{"formula": "SnHfO4", "sg": "Pmmm, no. 47", "xc": "MACE-MPA-0+D3(BJ) (machine-learned potential)", "formation energy [eV/atom]": -2.8}
{"formula": "HfPd", "sg": "Pmma", "xc": "vdW-DF-cx", "formation energy [eV/atom]": -0.6, "experimental value": "HfPd (Cmcm): formation enthalpy -134.8 kJ/mol, or -0.6986 eV/atom (high-temperature mixing calorimetry at 1400 K)"}
{"formula": "La3Bi2Se", "sg": "Immm, no. 71", "xc": "DFT-PBEsol", "formation energy [eV/atom]": -1.4}
{"formula": "RbZnAs", "sg": "P63/mmc", "xc": "hybrid DFT (HSE06)", "formation energy [eV/atom]": -0.5}
{"formula": "BaPb3F8", "sg": "Pm-3m, no. 221", "xc": "DFT-PBEsol", "formation energy [eV/atom]": -2.7}
{"formula": "Zr3CoNi2Si3", "sg": "P-62m, no. 189", "xc": "DFT (r2SCAN)", "formation energy [eV/atom]": -0.8}
{"formula": "Be5Pd", "sg": "F-43m, no. 216", "xc": "DFT-PBEsol", "formation energy [eV/atom]": -0.3}
{"formula": "Na2InNbO4", "sg": "I-42m, no. 121", "xc": "DFT (LDA)", "remark": "doubtful: it includes the strain energy of another functional's geometry", "formation energy [eV/atom]": -2.1}
{"formula": "YPdAlSi2", "sg": "I-4m2, no. 119", "xc": "DFT (LDA)", "formation energy [eV/atom]": -0.8}
{"formula": "Cd3Zn4O7", "sg": "R3m", "xc": "hybrid DFT (HSE06)", "formation energy [eV/atom]": -1.3}
{"formula": "ScHf2Cu3", "sg": "P4/mmm, no. 123", "xc": "r2SCAN+SOC", "formation energy [eV/atom]": -0.1}
{"formula": "PbSbO2I", "sg": "Cmcm, no. 63", "xc": "MACE-MPA-0+D3(BJ) (machine-learned potential)", "formation energy [eV/atom]": -1.4}
{"formula": "CuAlSeTe", "sg": "Cc, no. 9", "xc": "DFT (r2SCAN)", "formation energy [eV/atom]": -0.6}
{"formula": "BeZnGeSiAs4", "sg": "I-4", "xc": "SevenNet-0 (machine-learned potential)", "formation energy [eV/atom]": -0.2}
{"formula": "La2FeZnO6", "sg": "R-3", "xc": "hybrid DFT (HSE06)", "formation energy [eV/atom]": -2.5}
{"formula": "CoNiCu8", "sg": "P2/m, no. 10", "xc": "DFT-PBEsol", "formation energy [eV/atom]": 0.0}
{"formula": "InBiS3", "sg": "C2/m, no. 12", "xc": "DFT (LDA)", "formation energy [eV/atom]": -0.6}
{"formula": "Hf3Pd3Cu2AuIn3", "sg": "Imm2, no. 44", "xc": "r2SCAN+SOC", "formation energy [eV/atom]": -0.5}
{"formula": "Lu2Sc2S4Br3Cl", "sg": "Fmm2, no. 42", "xc": "r2SCAN+D3(BJ)", "formation energy [eV/atom]": -2.3}
{"formula": "SnCoGe", "sg": "F-43m", "xc": "AM05", "formation energy [eV/atom]": -0.1}
{"formula": "ScAs3Se6", "sg": "R3m, no. 160", "xc": "rVV10", "formation energy [eV/atom]": -0.5}
{"formula": "NbPt2Cu", "sg": "Pmmm, no. 47", "xc": "hybrid DFT (HSE06)", "formation energy [eV/atom]": -0.6}
{"formula": "CaAgInSi2", "sg": "I-4m2", "xc": "DFT-PBEsol", "formation energy [eV/atom]": -0.2}
{"formula": "MgCd4Se3Te2", "sg": "R3m, no. 160", "xc": "DFT (r2SCAN)", "formation energy [eV/atom]": -0.8}
{"formula": "Y2ScSi6", "sg": "P6/mmm, no. 191", "xc": "PET-OMAD-S (machine-learned potential)", "formation energy [eV/atom]": -0.6}
{"formula": "Ba2MgCl6", "sg": "P-62m, no. 189", "xc": "PET-OMat-S (machine-learned potential)", "formation energy [eV/atom]": -2.3}
{"formula": "Ba3InO", "sg": "Pm-3m, no. 221", "xc": "LAK", "formation energy [eV/atom]": -1.4}
{"formula": "SnPb3S3Se", "sg": "Cm, no. 8", "xc": "DFT-PBEsol", "formation energy [eV/atom]": -0.5}
{"formula": "WRu2Cu", "sg": "Pmmm, no. 47", "xc": "SOGGA11", "formation energy [eV/atom]": 0.1}
{"formula": "Sn2Ge3", "sg": "R-3m, no. 166", "xc": "hybrid DFT (HSE06)", "remark": "doubtful: it includes the strain energy of another functional's geometry", "formation energy [eV/atom]": 0.1}
{"formula": "TiPdZnIn", "sg": "F-43m, no. 216", "xc": "r2SCAN+D3(BJ)-ATM+SOC", "formation energy [eV/atom]": -0.4}
{"formula": "In4AlSb5", "sg": "I-4m2, no. 119", "xc": "DFT (r2SCAN)", "formation energy [eV/atom]": -0.2}